MnIr2Sn [Fm-3m], on the lattice of MnIr2Ga by WC => magnetic moment per atom 1.18 μB per atom
FeKO<sub>3</sub> [#221], in the unit cell of KOsO<sub>3</sub> by GGA-PBEsol => magnetic moment per atom 0.85 μB per atom
cinnabar (HgS) [#154], 0.5 GPa by rev-vdW-DF2 => conduction-band effective mass 0.76 mₑ [measured: HgS (zinc blende, F-43m) at ambient pressure: electron mass 0.05 m_e]
tetragonal OPb, uniaxial strain ε = +1% along [100] by rVV10 => conduction-band effective mass 0.30 mₑ
rock-salt HfN [#225] by LAK => theoretical VBM–CBM gap 0.00 eV [measured: band gap 0 eV (a metal, no gap)]
OSiTi<sub>3</sub> [#221] by MS-B86bl => DOS within ~0.2 eV of E<sub>F</sub> 1.367 states/eV per atom
Fe<sub>6</sub>Ni<sub>7</sub>Pt [#123], 6 GPa by r²SCAN => atomic volume 11.2 Å³ per atom
ordered Hf<sub>0.25</sub>Zr<sub>0.75</sub>Si<sub>0.5</sub>Ge<sub>0.5</sub> [#6] by rev-vdW-DF2 => atomic volume 18.3 Å³ per atom
FeO<sub>4</sub>Sb [#109], FM state by GGA-PBEsol => theoretical VBM–CBM gap 0.00 eV
Zr2WReS8 [Pmm2] by r2SCAN+rVV10 => longest Re–neighbour distance in the first coordination sphere 2.411 Å
2H-Se<sub>2</sub>Ta, uniaxial strain ε = -1.2% along [1-100] by HSE06+D3(BJ) => atomic volume 20.5 Å³ per atom [measured: unstrained Se2Ta (P63/mmc): volume 21.58 Å³/atom (diffraction)]
Sc2AuGa3 [P3m1], +5.4% shear strain between [0001] and [11-20] by HSE => DOS within ~0.2 eV of E<sub>F</sub> 0.175 states/eV per atom
Ru<sub>4</sub>V<sub>5</sub>W [#123] by r²SCAN => DOS within ~0.2 eV of E<sub>F</sub> 1.166 states/eV per atom, polycrystalline shear modulus in the Voigt-Reuss-Hill approximation 107.4 GPa, E<sub>VRH</sub> 284.4 GPa, C<sub>11</sub> 417.6 GPa, C<sub>12</sub> 194.4 GPa, C<sub>13</sub> 195.5 GPa
MoRh [#123], -1.6% (001) biaxial strain by OFR2 => DOS within ~0.2 eV of E<sub>F</sub> 0.536 states/eV per atom, mean magnitude of the group velocity on the Fermi surface 7.276 10⁵ m/s, strain energy E<sub>s</sub> 12.54 meV atom⁻¹, direction-averaged in-plane stress σ<sub>ip</sub> (positive for tension) -8.386 GPa
AuIn<sub>4</sub>Ni<sub>7</sub> [#187] by GGA-PBEsol => enthalpy of formation -0.01 eV atom⁻¹
CuGeBiSe [R3m] by MACE-MPA-0 (machine-learned potential) => polycrystalline shear modulus in the Voigt-Reuss-Hill approximation 14.76 GPa, E<sub>VRH</sub> 40.07 GPa, C<sub>11</sub> 74.05 GPa, C<sub>12</sub> 36.93 GPa, C<sub>13</sub> 30.19 GPa, C<sub>33</sub> 78.36 GPa
As<sub>4</sub>GeS<sub>8</sub> [#216] by vdW-DF3-opt2 => B<sub>0</sub> 44 GPa
Al<sub>3</sub>BN<sub>6</sub>Y<sub>2</sub> [#146] by HSE06+BSE => real part of the complex refractive index at 589 nm with excitonic effects 2.500
Ca<sub>2</sub>MgS<sub>3</sub> [#164] by BLYP => hole effective mass m<sub>h</sub>* harmonically averaged over directions 0.573 mₑ, polycrystalline shear modulus in the Voigt-Reuss-Hill approximation 35.76 GPa, E<sub>VRH</sub> 88.89 GPa, C<sub>11</sub> 103.3 GPa, C<sub>12</sub> 36.64 GPa
CH<sub>2</sub>ClI [#33], +1% (001) biaxial strain by r²SCAN => theoretical VBM–CBM gap 3.81 eV
In<sub>2</sub>Pt<sub>5</sub>Sc [#139], -1.5% (001) biaxial strain by PET-OMAD-S (machine-learned potential) => strain energy E<sub>s</sub> 5.049 meV atom⁻¹, direction-averaged in-plane stress σ<sub>ip</sub> (positive for tension) -3.463 GPa
Au<sub>6</sub>MgPd [#139] by EAM (force field) => softest optical mode frequency at q = 0 (negative if unstable) 56.82 cm-1
Co<sub>3</sub>Mn [#194] by r²SCAN => enthalpy of formation 0.05 eV atom⁻¹
87R-SiC [R3m], -1.2% biaxial strain in the (11-20) plane by Tersoff (force field) => atomic volume 9.9 Å³ per atom [measured: unstrained SiC (R3m): volume 10.35 Å³/atom (diffraction)]